Computed values

Al₂NP [P3m1] was studied in DFT (LDA) (remark: doubtful), where its C44 equals 50.67 GPa, its Voigt-Reuss-Hill Poisson ratio ν_VRH equals 0.340, its Vickers hardness (empirical model) equals 6.404 GPa, its longitudinal sound velocity vl (polycrystalline) equals 7.902 km s⁻¹, its speed of sound (shear waves, polycrystal) equals 3.895 km s⁻¹ and its Debye temperature derived from elastic moduli equals 531.6 K.
ScNbO4 [Cmmm] was studied in DFT (PBE), where its me* equals 0.86 m_0.
VAg₃ [Pm3̄m] (uniaxial strain ∥ [111]: +1%) was studied in PW91, where its DOS near EF (about ±0.2 eV) equals 0.708 states/eV per atom, its Fermi velocity averaged over the Fermi surface equals 3.343 10⁵ m/s, its spin polarization near the Fermi level equals 33.24 % and its maximum local spin moment equals 2.624 μ_B.
InAl₂B₃N₆ [P6̄m2] was studied in r2SCAN+D3(BJ) (remark: doubtful), where its heat of formation equals 0.22 eV/atom.
Sn₂PbSi [P4̄m2] (using the Sn₂GeSi cell parameters) was studied in TPSS (remark: doubtful), where its DOS near EF (about ±0.2 eV) equals 0.076 states/eV per atom.
Within DFT (PBEsol), an atomically thin sheet of BiSbS₃ (using the BiSbSe₃ cell parameters) (remark: doubtful) is found to have a CBM depth below vacuum of 5.70 eV.
In experiments on InSe (P63/mmc), the band gap is 1.34 eV (12 K, photoluminescence). Within PBE+D3, β-indium(II) selenide is found to have a theoretical electronic band gap of 0.26 eV.
Pb₄TeSe₃ [Pm3̄m] (uniaxial strain ∥ [111]: -2.4%) was studied in DFT (PBE) (remark: without LO-TO splitting), where its highest-frequency Γ mode without LO–TO splitting equals 100 cm^-1.